Computed values

Heusler ScCo2Sn | r2SCAN meta-GGA | maximum local magnetic moment: 1.31 Bohr magnetons | saturation magnetization: 0.00 T | unsigned degree of spin polarisation at E_F: 0.00 % | E(lowest non-FM order) − E(FM): -57 meV per magnetic atom [measured: ordered moment 0.55 μB (for Co, magnetization at 5 K), saturation moment per atom 0.255 μB (at 4.2 or 5 K)]
ScMgNi5 [R-3m] | r2SCAN meta-GGA (remark: the magnetic order is undecided) | maximum local magnetic moment: 0.44 Bohr magnetons | unsigned degree of spin polarisation at E_F: 39 %
CoAl2Se4 [#121] | r²SCAN+rVV10 | magnetization M: 0.00 μB/atom
In2TeS5 [P-1] | HSE06+D3 | calculated electronic band gap: 1.66 eV